DFT results

Calculations on L12 Pt3Zn in Pm-3m (+2% uniaxial strain along [001]) with DFT (PBEsol) yield a cell volume per atom of 14.6 Å³ per atom. In the lab, unstrained Pt3Zn (Pm-3m) shows a volume of 14.75 Å³/atom (diffraction).

Calculations on In4P3As in Amm2, orthorhombic with PBE+D3(BJ) yield a cell volume per atom of 26.5 Å³ per atom.

With PET-MAD-S 1.6 (machine-learned potential), we obtain for GeSi2 in Cm, monoclinic (uniaxially strained by +2% along [100]) a cell volume per atom of 21.2 Å³ per atom.

Calculations on ThSbTe in P4/nmm, tetragonal with AM05 yield a cell volume per atom of 28.9 Å³ per atom.

With DFT-LDA, we obtain for InBAsP in Pmm2 a cell volume per atom of 18.3 Å³ per atom.

With SevenNet-l3i5+D3(BJ) (machine-learned potential), we obtain for SrLa2SnO6 in R32 a cell volume per atom of 17.7 Å³ per atom.

With MACE-MPA-0 (machine-learned potential), we obtain for In5Cu6Ag in P3m1, trigonal a cell volume per atom of 18.5 Å³ per atom.

With PET-MAD-S 1.6 (machine-learned potential), we obtain for K5PS4Cl2 in Amm2 a cell volume per atom of 30.5 Å³ per atom.

With GFN1-xTB (tight binding), we obtain for Ga4As3N in P-43m, cubic a cell volume per atom of 20.9 Å³ per atom.

Calculations on Ni6PtFe in Fm-3m, cubic (uniaxially strained by -1.5% along [111]) with MACE-MPA-0 (machine-learned potential) yield a cell volume per atom of 11.7 Å³ per atom.

Calculations on Pd3Ni5 in I4/mmm, tetragonal ((001) plane strained biaxially by +0.5%) with MACE-MPA-0 (machine-learned potential) yield a cell volume per atom of 12.8 Å³ per atom.

With PBE+D3, we obtain for HgZn2SeTe2 in P3m1 (-3.6% biaxial strain in the (0001) plane) a cell volume per atom of 27.1 Å³ per atom.

With PBE+D3, we obtain for ZnSiN2 in P3m1 (+1.2% biaxial strain in the (0001) plane) a cell volume per atom of 10.8 Å³ per atom.

With DFT (PBE), we obtain for SnFe4Si3 in R3, rhombohedral (uniaxially strained by +1% along [0001]) a cell volume per atom of 12.6 Å³ per atom.

Calculations on Ni3Cu3Sn2 in Pm with MACE-MPA-0 (machine-learned potential) yield a cell volume per atom of 13.6 Å³ per atom.

Calculations on MgZn5O6 in P3m1 (-1% biaxial strain in the (0001) plane) with PET-OMat-S+D3(BJ) (machine-learned potential) yield a cell volume per atom of 12.0 Å³ per atom.

Calculations on NbTi2CN2 in P3m1, trigonal with MS2 yield a cell volume per atom of 10.1 Å³ per atom.

With r2SCAN meta-GGA, we obtain for Ga2InAs3 in P3m1, trigonal a cell volume per atom of 24.6 Å³ per atom.

Calculations on VCuAsO6 in Cc, monoclinic with SevenNet-l3i5 (machine-learned potential) yield a cell volume per atom of 13.6 Å³ per atom.

Calculations on L10 GaMn in P4/mmm, tetragonal (ferromagnetic) with DFT (PBEsol) yield a cell volume per atom of 12.8 Å³ per atom.

With PBEsol+D3(BJ), we obtain for alpha-InCuSe2 (uniaxially strained by +1.5% along [110]) a cell volume per atom of 23.5 Å³ per atom. Measurements on unstrained InCuSe2 (I-42d) find a volume of 24.24 Å³/atom (diffraction).

With DFT (PBEsol), we obtain for B2 CoSi (under an applied pressure of 1.5 GPa) a cell volume per atom of 10.4 Å³ per atom.

With DFT (PBE), we obtain for PtNiGeSi in Pm (+0.75% uniaxial strain along [010]) a cell volume per atom of 14.3 Å³ per atom.

With DFT (PBE), we obtain for orthorhombic NiGe in Pnma (+1.6% biaxial strain in the (010) plane) a cell volume per atom of 13.9 Å³ per atom. Experimentally, unstrained NiGe (Pnma) has a volume of 13.40 Å³/atom (diffraction).

Calculations on TiSiO4 in Ima2 with rigid-ion Morse (force field) yield a cell volume per atom of 22.5 Å³ per atom.

Calculations on epsilon-InSe in P-6m2 (-1% biaxial strain in the (0001) plane) with PBE+D3(BJ) yield a cell volume per atom of 28.7 Å³ per atom.

With rVV10, we obtain for Sb4SeTe5 in Cm, monoclinic a cell volume per atom of 33.3 Å³ per atom.

With PET-OMAD-S (machine-learned potential), we obtain for YAlPAs in R3m a cell volume per atom of 26.5 Å³ per atom.

With DFT (PBEsol), we obtain for InAg2Mg in Fm-3m, cubic (uniaxially strained by -4.5% along [111]) a cell volume per atom of 17.8 Å³ per atom.

With DFT (PBEsol), we obtain for CdZn2Al2O6 in R3m a cell volume per atom of 11.1 Å³ per atom.

Calculations on Hg3SSeTe in P3m1 (+0.8% biaxial strain in the (0001) plane) with PET-OMat-S (machine-learned potential) yield a cell volume per atom of 31.8 Å³ per atom.

Calculations on wurtzite GaAs in P63mc, hexagonal with r2SCAN+D3(BJ) yield a cell volume per atom of 22.6 Å³ per atom. As measured, GaAs (F-43m) has a volume of 22.59 Å³/atom (diffraction).